First-principles data

CdBH$_{5}$ (C2/c), in the ZnBH$_{5}$ lattice
functional: DFT-HSE06
computed lowest direct band-gap energy E$_{dir}$: 4.155 eV
hole effective mass (harmonic mean over directions): 0.780 m_0

Y-Zr-Au compound YZr$_{2}$Au$_{3}$ (P4/mmm)
functional: optB88-vdW
D(E) averaged from about 0.2 eV below to about 0.2 eV above E$_{F}$: 1.106 states/eV per atom

Ti-Os-Fe-Al compound TiOsFeAl (F-43m)
functional: DFT-PBEsol
remark: without LO-TO splitting
ω$_{max}$(Γ): 346 1/cm

PbHgSe$_{2}$ (lead mercury selenide) (Pmc2$_{1}$)
functional: DFT-HSE06
remark: doubtful: two programs disagree under PBEsol
c: 6.752 Å

rhombohedral double perovskite Ba$_{2}$BiTaO$_{6}$, under 6 GPa
functional: revTPSS
photon energy at which the absorption coefficient reaches 10 μm⁻¹: 3.238 eV
589 nm reflectivity: 18.97 %
index of refraction n for 589 nm light: 2.543
extinction coefficient at 589 nm: 0.000
index of refraction n for 193 nm light: 1.948
extinction coefficient at 193 nm: 1.464

LiYbCu$_{2}$P$_{2}$ (lithium ytterbium copper phosphide) (P-3m1)
functional: r2SCAN+rVV10
heat of formation: -0.84 eV atom⁻¹

EuZnIn (Imm2)
functional: DFT-PBEsol
remark: doubtful
D(E) averaged from about 0.2 eV below to about 0.2 eV above E$_{F}$: 1.728 states/eV per atom

lithium arsenate (P-43n), (001) in-plane biaxial strain of +3%
functional: PBE0-1/3
computed lowest direct band-gap energy E$_{dir}$: 7.454 eV
median energy of optical transitions: 13.86 eV

AlB2-type chromium diboride
functional: vdW-DF-cx
D(E) averaged from about 0.2 eV below to about 0.2 eV above E$_{F}$: 0.858 states/eV per atom
average band velocity magnitude at E$_{F}$: 2.663 10⁵ m/s
spin polarisation near the Fermi level: 57.79 %
largest atomic spin magnetic moment: 0.626 Bohr magnetons
lab value: ordered moment 0.5 μB (for Cr, in a cycloidal order, by neutron scattering, on a very thin sample)

Ni$_{6}$SiGe (R-3m), [0001] axis strained uniaxially by +1%
functional: DFT-r2SCAN
mean lateral strain ε$_{lat}$: -0.248 %

delta-tantalum nitride (Fm-3m)
functional: DFT-HSE06
D(E) averaged from about 0.2 eV below to about 0.2 eV above E$_{F}$: 0.318 states/eV per atom
average band velocity magnitude at E$_{F}$: 11.58 10⁵ m/s
Voigt–Reuss–Hill shear modulus: 131.7 GPa
E$_{Hill}$: 353.0 GPa
c$_{11}$: 796.4 GPa
c$_{12}$: 153.0 GPa
lab value: TaN (hcp): Young's modulus 575.6 GPa

NbRu2Al (P4/mmm), -1% biaxial strain in the (100) plane
functional: DFT (LDA)
D(E) averaged from about 0.2 eV below to about 0.2 eV above E$_{F}$: 0.316 states/eV per atom
average band velocity magnitude at E$_{F}$: 4.420 10⁵ m/s

Rh-Ni-Cu compound Rh$_{4}$NiCu (P3m1)
functional: PET-OMat-S (machine-learned potential)
remark: without LO-TO splitting
ω$_{max}$(Γ): 254 1/cm

MnFeSn (Pnma)
functional: vdW-DF-cx
computed band gap: 0.00 eV

HfPt2Se5Te (P3m1), +1.5% biaxial strain in the (0001) plane, other dimensions held
functional: r2SCAN+rVV10
energy relative to the unstrained structure: 5.971 meV per atom
average in-plane normal stress (+ tensile, − compressive): 2.595 GPa

Mg2Co5O7 (Imm2)
functional: PET-OMat-S (machine-learned potential)
Voigt–Reuss–Hill shear modulus: 37.68 GPa
E$_{Hill}$: 102.4 GPa
ν$_{H}$: 0.358
polycrystalline P-wave velocity: 6.235 km/s
S-wave velocity of the polycrystalline material: 2.929 km/s
Debye temperature from elastic constants: 425.3 K

wurtzstannite copper cadmium germanium sulfide
functional: DFT-PBEsol
hole effective mass (harmonic mean over directions): 0.319 m_0

Ca-Mg-Ag-Ga compound Ca$_{2}$MgAg$_{4}$Ga$_{3}$ (P-4m2)
functional: DFT (LDA)
D(E) averaged from about 0.2 eV below to about 0.2 eV above E$_{F}$: 0.471 states/eV per atom

Ta-Co-Cu compound TaCo$_{6}$Cu (P4/mmm)
functional: PBEsol+DMFT
largest local d moment surviving at long times in the paramagnet: 0.933 Bohr magnetons
max. d-shell μ$_{inst}$: 1.634 Bohr magnetons
effective mass enhancement: 2.082

Mo3VS8 (P-6m2)
functional: HSE06+D3(BJ)
magnetic moment per atom: 0.08 μ_B/atom

LiAgPbSe$_{2}$ (lithium silver lead selenide) (P2/c)
functional: DFT-r2SCAN
effective mass of electrons: 0.34 m_0

Pt-Ni compound Pt$_{5}$Ni$_{3}$ (R-3m)
functional: DFT-PBEsol
magnetic moment per atom: 0.44 μ_B/atom

wurtzite ZnTe (P63mc)
functional: TASK
computed lowest direct band-gap energy E$_{dir}$: 2.580 eV
lab value: ZnTe (P63mc): band gap 2.3 eV (nanostructure, micro-photoluminescence of single nanowires at room temperature)

B2 neptunium monotelluride
functional: PBEsol+D3(BJ)
c$_{12}$: 63.93 GPa
c$_{44}$: 67.29 GPa
largest atomic spin magnetic moment: 3.973 Bohr magnetons
ν$_{H}$: 0.250
polycrystalline P-wave velocity: 3.548 km/s
S-wave velocity of the polycrystalline material: 2.050 km/s

Ti$_{2}$InN (titanium indium nitride) (R3m)
functional: PET-OMAD-S (machine-learned potential)
mean atomic volume: 14.0 Å³/atom

KSc$_{2}$Br$_{6}$ (potassium scandium bromide) (P-31m)
functional: DFT-r2SCAN
computed band gap: 0.00 eV

Ba$_{2}$InBiO$_{6}$ (barium indium bismuth oxide) (P4/mmm), P4/mmm ordered phase, 33% dissimilar pairs
functional: WC
remark: doubtful: it includes the strain energy of another functional's geometry
ΔE vs. Fm-3m order: 25.73 meV per atom

SbNS$_{2}$F$_{6}$ (C2/m), under 1 GPa
functional: DFT (LDA)
mean atomic volume: 13.9 Å³/atom

TiNbPb$_{2}$As$_{2}$ (titanium niobium lead arsenide) (P4mm)
functional: DFT-HSE06
mean atomic volume: 21.0 Å³/atom

MgC12, sheet
functional: SevenNet-l3i5 (machine-learned potential)
heat of formation: -0.02 eV atom⁻¹

Zr8Rh2FeNi (P4212)
functional: DFT-r2SCAN
mean atomic volume: 19.2 Å³/atom

Zr3PtNiCuAl3 (P-6)
functional: MACE-MPA-0 (machine-learned potential)
remark: without LO-TO splitting
ω$_{max}$(Γ): 310 1/cm